Computed values

rhombohedral Al1 B2 Fe1 O6 (space group R$\bar{3}$) was studied in r2SCAN+U, where its compression modulus equals 211 GPa.

Within r2SCAN+U, triclinic B7 Be1 Mn8 O32 Pb8 (space group P1) is found to have a compression modulus of 67 GPa.

Within r2SCAN meta-GGA, hexagonal Al2 Si4 Sr3 (space group P$\bar{6}$2m) is found to have a compression modulus of 59 GPa.

Within r2SCAN meta-GGA, orthorhombic B1 Cs1 Ge1 Si4 (space group Ama2) is found to have a compression modulus of 76 GPa.

rhombohedral Co1 F6 Rh1 (space group R$\bar{3}$) was studied in r2SCAN meta-GGA, where its compression modulus equals 48 GPa.

α-Mg$_3$Bi$_2$ was studied in DFT (PBE), where its compression modulus equals 36 GPa. When it is measured, the bulk modulus is 37 GPa (trigonal CaAl2Si2-type, 300 K, equation of state fit to powder XRD).

hexagonal Ir4 Ni1 Y1 (space group P$\bar{6}$m2) was studied in r2SCAN meta-GGA, where its compression modulus equals 242 GPa.

Heusler ScPd$_2$Al (space group Fm$\bar{3}$m) was studied in DFT (PBE), where its compression modulus equals 130 GPa.